Task: estimate the GW (G0W0 from HSE06) result for SrSb2O6 (space group C2/m).
Answer: theoretical bandgap 4.80 eV
As measured, SrSb2O6 (P-31m) has a band gap of 5.0 eV (powder, optical).

Q: What does r2SCAN+SOC give for the (1 0 0) facet of ordered Hf0.5Zr0.5AsS (space group Imm2) (5.3 Å thick film)?
A: The theoretical bandgap is 0.00 eV.

Q: What does DFT-HSE06 give for Cu2GeSSe2 (space group Cm)?
A: The theoretical bandgap is 0.00 eV.

Q: What does DFT-PBEsol give for the (11-20) surface of Mg2YCu2Ge2 (space group R-3m) (4.2 Å film)?
A: The theoretical bandgap is 0.00 eV.

Q: What does DFT-HSE06 give for the (10-10) surface of SrAu2In (space group P63/mmc) (4.1 Å film)?
A: The theoretical bandgap is 0.00 eV.

Task: estimate the DFT-HSE06 result for a (10-10) film of Fe3Sn (about 9 Å thick, with Ge for the outermost Sn).
Answer: theoretical bandgap 0.00 eV

Q: What does r2SCAN+rVV10 give for the (110) surface of TiCoNiZn (space group F-43m) (6.1 Å film)?
A: The theoretical bandgap is 0.00 eV.

Q: What does DFT-HSE06 give for the (100) surface of RbLiBr2 (space group P4/nmm) (10.0 Å film)?
A: The theoretical bandgap is 5.40 eV.

Q: What does DFT-PBEsol give for AsBa2GaP (space group Pmmn)?
A: The theoretical bandgap is 0.00 eV.

Q: What does DFT-HSE06 give for the (010) surface of Ti3V2C5 (space group C2/m) (8.4 Å film)?
A: The theoretical bandgap is 0.00 eV.

Task: estimate the DFT-HSE06 result for the (100) surface of CaRhNiSi2 (space group I-4m2) (7.9 Å film).
Answer: theoretical bandgap 0.00 eV

Q: What does DFT-HSE06 give for the (0 1 0) facet of GaNi4Ta (space group C2/m) (3.9 Å thick film)?
A: The theoretical bandgap is 0.00 eV.